First-principles data

Q: What does GGA-PBEsol give for IrTi3Sc2 in #166?
A: The atomic volume is 18.1 Å^3/atom.

Q: What does MACE-MPA-0 (machine-learned potential) give for NiSc2InMg in #63?
A: The atomic volume is 20.1 Å^3/atom.

Task: estimate the GGA-PBEsol result for NiCuV in #187.
Answer: atomic volume 11.5 Å^3/atom

Task: estimate the LDA result for AlInScN3 in #156 (-1.5% [1-100] uniaxial strain).
Answer: atomic volume 10.4 Å^3/atom

Task: estimate the PET-MAD-S 1.6 (machine-learned potential) result for Cu3Rh in #25.
Answer: atomic volume 12.2 Å^3/atom

Task: estimate the LDA result for SnReS4 in R3m.
Answer: atomic volume 18.8 Å^3/atom

Task: estimate the GFN1-xTB (tight binding) result for Sn2GeSi in #156.
Answer: atomic volume 28.0 Å^3/atom

Q: What does GGA-PBEsol give for Hf4SiP in #97?
A: The atomic volume is 17.7 Å^3/atom.

Task: estimate the GGA-PBEsol result for Ti3C2N in #139.
Answer: atomic volume 9.7 Å^3/atom

In experiments on AuAl2 (Fm-3m), the volume is 18.00 Å³/atom (diffraction).
Task: estimate the r²SCAN result for purple plague (AuAl2) in #225.
Answer: atomic volume 18.1 Å^3/atom

Q: What does rVV10 give for Al3InN3Sb in #156?
A: The atomic volume is 15.5 Å^3/atom.

Task: estimate the optB88-vdW result for WTa4 in #166.
Answer: atomic volume 17.7 Å^3/atom

Task: estimate the AM05 result for Al2Hg2MgBa in #164.
Answer: atomic volume 24.0 Å^3/atom

Task: estimate the MS1 result for Rh2IrYC in #123.
Answer: atomic volume 14.4 Å^3/atom

When Cu2ZnSnS4 (I-4) is measured, the volume is 20.02 Å³/atom (293 K, diffraction).
Q: What does GGA-PBEsol give for stannite CZTS?
A: The atomic volume is 19.4 Å^3/atom.

Task: estimate the optB88-vdW result for PSeCl in #11.
Answer: atomic volume 23.2 Å^3/atom

Q: What does SevenNet-l3i5+D3(BJ) (machine-learned potential) give for Cd3Mg2S5 in #44 (+2% isotropic strain within the (100) plane)?
A: The atomic volume is 24.4 Å^3/atom.

Q: What does vdW-DF3-opt1 give for ReMoS3Te in P3m1?
A: The atomic volume is 19.0 Å^3/atom.

Q: What does LDA give for AlNiFeTi in #216 (+3% isotropic strain within the (001) plane)?
A: The atomic volume is 12.1 Å^3/atom.

Task: estimate the rVV10 result for ZrHfS2Te2 in #8.
Answer: atomic volume 27.5 Å^3/atom

In experiments on MoO2 (P42/mnm), the volume is 11.02 Å³/atom (diffraction).
Q: What does PET-OMat-S (machine-learned potential) give for rutile molybdenum dioxide in #136?
A: The atomic volume is 12.0 Å^3/atom.

Q: What does HSE give for La2Ca3 in #166?
A: The atomic volume is 41.8 Å^3/atom.

Task: estimate the PET-OMat-S+D3(BJ) (machine-learned potential) result for Hg4SSeTe2 in #121 (-1.2% [110] uniaxial strain).
Answer: atomic volume 31.2 Å^3/atom

As measured, Al2PtLi (Fm-3m) has a volume of 13.44 Å³/atom (diffraction).
Task: estimate the GGA-PBEsol result for Al2PtLi in #225.
Answer: atomic volume 13.8 Å^3/atom